GGA-PBE gives Mg$_{6}$Zn$_{2}$CN [P4/mmm, No. 123] ((100) biaxial strain, ε = +0.8%) a DOS within ~0.2 eV of E$_{F}$ of 0.331 states/eV per atom, an E$_{strained}$ − E$_{unstrained}$ of 0.762 meV per atom and an avg. in-plane stress (+ = tension) of 0.971 GPa. GGA-PBEsol predicts that KLuS$_{2}$ [R-3m, No. 166] has an electron band mass of 0.49 mₑ. vdW-DF2 gives BaAlGa [P-6m2, No. 187] a Debye temperature derived from elastic moduli of 244.2 K. r²SCAN gives ordered MgS$_{0.5}$Se$_{0.375}$Te$_{0.125}$ [P3m1, No. 156] ((0001) biaxial strain, ε = +1.5%) an E$_{strained}$ − E$_{unstrained}$ of 3.153 meV per atom and an avg. in-plane stress (+ = tension) of 1.374 GPa. r2SCAN+rVV10 gives VReSe$_{4}$ [P-6m2, No. 187] (same cell size and shape as WReSe$_{4}$) a theoretical bandgap energy of 0.00 eV. GFN1-xTB (tight binding) gives Al4P3As [Amm2] (-3.6% biaxial strain in the (001) plane) (remark: without LO-TO splitting) a maximum zone-center phonon frequency (no LO-TO splitting) of 407 cm^-1. PET-OMat-S (machine-learned potential) gives Li3VTe4 [Pm-3m] a second-order elastic constant C$_{11}$ of 96.14 GPa, a second-order elastic constant C$_{12}$ of -0.46 GPa and a second-order elastic constant C$_{44}$ of 0.07 GPa. RPBE+SOC predicts that a sheet of WMo2S6 has a hole effective mass (harmonic mean over directions) of 0.471 mₑ. r²SCAN predicts that Lu [P6$_{3}$/mmc, No. 194] (pressure: 6 GPa) (remark: doubtful) has an average band velocity magnitude at E$_{F}$ of 3.409 10⁵ m/s. GW (G₀W₀@PBE) predicts that ordered Ga$_{0.5}$Al$_{0.5}$N [P3m1, No. 156] (+2.4% (0001) biaxial strain, out-of-plane dimension fixed) has a theoretical smallest valence-to-conduction band gap at the same k-point of 3.825 eV. rev-vdW-DF2 predicts that Ge2TeSe [Pmc21] (-3.6% uniaxial strain along [100], other dimensions held) has a uniaxial stress σ (positive in tension) of -3.269 GPa. revPBE gives MgCoTe$_{2}$ [P-4m2, No. 115] (remark: not the ground state; doubtful) a net magnetic moment μ of 0.73 Bohr magnetons per atom. GGA-PBEsol gives LiBO2 [P21/c] (-2.25% uniaxial strain along [001]) a distance from O to its farthest first-shell neighbor of 1.413 Å and a ⟨ε$_{⊥}$⟩ of 0.069 %. PET-OMat-S (machine-learned potential) gives KScSTe [R3m] a bulk modulus K of 38 GPa. GGA-PBE gives InAlPSb [R3m] (+2% uniaxial strain along [11-20], other dimensions held) an E$_{strained}$ − E$_{unstrained}$ of 3.181 meV per atom and a uniaxial stress σ (positive in tension) of 1.805 GPa. LDA predicts that Ni8CN [Fm-3m] has a DOS within ~0.2 eV of E$_{F}$ of 1.636 states/eV per atom, a spin polarization around the Fermi energy of -37.17 % and a largest on-site spin moment of 0.621 Bohr magnetons. GGA-PBEsol predicts that a 2D slab of MoSTe (-2% uniaxial strain along the shortest lattice vector) has a theoretical bandgap energy of 1.06 eV. GGA-PBE gives Rb2SnCl6 [P4/mnc] (on the lattice of K2SnCl6) a mean NN distance of 2.713 Å and an average of the 8 shortest interatomic distances from the Rb site of 3.584 Å. In the lab, Ni3Si (Pm-3m) at ambient pressure shows a density of 7.91 g/cm³ (X-ray). In the lab, Ni3Si (Pm-3m) at ambient pressure shows a = 3.504 Å. GGA-PBEsol predicts that Ni3Si [Pm-3m] (at 2.5 GPa) has an a of 3.449 Å, a ρ$_{calc}$ of 8.262 g/cm3, a mean NN distance of 2.439 Å, a distance from silicon to the closest atom in its first coordination shell of 2.439 Å, a distance from Si to its farthest first-shell neighbor of 2.439 Å and a relative change in volume ΔV/V$_{0}$ of -1.020 %. As measured, CdS (phase not stated) has a density of 4.82 g/cm³ (single crystal, hexagonal, class 6mm). GGA-PBEsol gives CdS [P6$_{3}$/mmc, No. 194] an a of 3.818 Å, a lattice constant c of 6.376 Å, a ρ$_{calc}$ of 5.962 g/cm3 and a mean NN distance of 2.720 Å. GGA-PBEsol gives RbCl$_{3}$ [I4/mmm, No. 139] a ρ$_{calc}$ of 3.032 g/cm3, a mean NN distance of 2.979 Å, an a of 4.213 Å and an average of the 4 shortest interatomic distances from the Cl site of 2.979 Å. rev-vdW-DF2 predicts that Hf2SnSe4Te2 [P3m1] has a DOS within ~0.2 eV of E$_{F}$ of 0.156 states/eV per atom. MACE-MPA-0 (machine-learned potential) gives NaCrSe$_{2}$ [R-3m, No. 166] a min. optical phonon freq. at Γ (imag. as negative) of 116.2 cm^-1. GGA-PBE gives LuYCo$_{4}$ [F-43m, No. 216] ([110] axis strained uniaxially by -2%) a DOS within ~0.2 eV of E$_{F}$ of 1.104 states/eV per atom, a spin polarization around the Fermi energy of -65.98 %, a largest on-site spin moment of 1.156 Bohr magnetons, an E$_{strained}$ − E$_{unstrained}$ of 1.784 meV per atom and a uniaxial stress σ (positive in tension) of -1.850 GPa. GGA-PBEsol predicts that Sc$_{5}$In$_{2}$N$_{7}$ [Immm, No. 71] has an electron band mass of 0.32 mₑ. LDA predicts that Sn [Imma, No. 74] has a DOS within ~0.4 eV of E$_{F}$ of 0.521 states/eV per atom. GGA-PBE gives double perovskite MgPb$_{2}$TeO$_{6}$ [Fm-3m, No. 225] ((001) biaxial strain, ε = +1%) an E$_{strained}$ − E$_{unstrained}$ of 1.467 meV per atom and an avg. in-plane stress (+ = tension) of 1.972 GPa. MACE-MPA-0 (machine-learned potential) predicts that CuPt-ordered In$_{0.5}$Ga$_{0.5}$Sb has an aggregate shear-wave velocity V$_{S}$ of 1.972 km s⁻¹ and a Debye temperature derived from elastic moduli of 204.4 K. PBE+D3 gives Sn$_{3}$S$_{5}$Se [P3m1, No. 156] a formation enthalpy of -0.41 eV per atom. GGA-PBEsol predicts that LiFeNO$_{4}$ [Pnma, No. 62] (remark: not the ground state) has a largest on-site spin moment of 3.288 Bohr magnetons. GGA-PBEsol gives ordered Al$_{0.5}$Ga$_{0.5}$As [P3m1, No. 156] (remark: doubtful) a static dielectric constant κ of 13.7. SevenNet-l3i5 (machine-learned potential) predicts that ordered Ge$_{0.7}$Si$_{0.3}$ [R3m, No. 160] has a Voigt–Reuss–Hill shear modulus of 34.02 GPa, an E$_{VRH}$ of 88.06 GPa, a second-order elastic constant C$_{11}$ of 120.9 GPa, a second-order elastic constant C$_{12}$ of 49.70 GPa, a second-order elastic constant C$_{13}$ of 45.52 GPa and a second-order elastic constant C$_{33}$ of 118.5 GPa.